Calculated properties

TiW2Ta2C5 (I4/mmm), (110) slab, d_slab = 8.8 Å by DFT-PBEsol → average DOS within approximately ±0.2 eV of the Fermi level 0.450 states/eV per atom
Ga2NAs (P3m1) by DFT-r2SCAN → average DOS within approximately ±0.2 eV of the Fermi level 0.104 states/eV per atom
K (Im-3m), (111) surface, 12.0 Å film by DFT-PBE (remark: doubtful) → average DOS within approximately ±0.2 eV of the Fermi level 0.878 states/eV per atom
fct PtCo by DFT-PBEsol → average DOS within approximately ±0.2 eV of the Fermi level 1.106 states/eV per atom, mean Fermi speed 3.952 10⁵ m/s, degree of spin polarisation around EF -61.50 %, largest local spin magnetic moment μ_spin 1.827 μ_B [experiment: ordered moment 1.7 μB (for Co, on a powder)]
palladium monotelluride, (11-20) thin film, t ≈ 10 Å, outermost Pd atoms replaced with Ca by DFT-PBE → average DOS within approximately ±0.2 eV of the Fermi level 0.526 states/eV per atom
GeSiCSn (R3m) by BLYP → average DOS within approximately ±0.2 eV of the Fermi level 0.029 states/eV per atom
fluorite-type CuAl2, (110) slab, d_slab = 8.1 Å by DFT-PBEsol → average DOS within approximately ±0.2 eV of the Fermi level 0.479 states/eV per atom
IrCo2 (C2/c), (001) surface, 6.3 Å film by DFT-PBE → average DOS within approximately ±0.2 eV of the Fermi level 1.388 states/eV per atom, degree of spin polarisation around EF 4.84 %, largest local spin magnetic moment μ_spin 1.770 μ_B
InHg, (11-20) thin film, t ≈ 7 Å, outermost Hg atoms replaced with Tl by DFT-PBE (remark: doubtful) → average DOS within approximately ±0.2 eV of the Fermi level 0.521 states/eV per atom
Ni2GeSi (P21), (100) surface, 9.2 Å film by DFT-PBE → average DOS within approximately ±0.2 eV of the Fermi level 0.375 states/eV per atom
FeB-type hafnium monosilicide, (001) slab, d_slab = 7.9 Å by PBE+SOC → average DOS within approximately ±0.2 eV of the Fermi level 0.763 states/eV per atom
Mo (Im-3m), (110) surface, 11.2 Å film by DFT (LDA) → average DOS within approximately ±0.2 eV of the Fermi level 0.793 states/eV per atom
CuSe2 (Pnnm), (010) surface, 12.5 Å film by DFT-PBE → average DOS within approximately ±0.2 eV of the Fermi level 0.528 states/eV per atom
Zr2HfN3 (C2/m), (010) slab, d_slab = 14.4 Å by DFT-PBEsol → average DOS within approximately ±0.2 eV of the Fermi level 0.352 states/eV per atom
Janus PtSSe, two-dimensional (2D) nanosheet, N = 3 layers by DFT (LDA) (remark: doubtful) → average DOS within approximately ±0.2 eV of the Fermi level 0.139 states/eV per atom
Co2NiSi6 (I4/mmm), (100) surface, 7.5 Å film by DFT (LDA) → average DOS within approximately ±0.2 eV of the Fermi level 0.555 states/eV per atom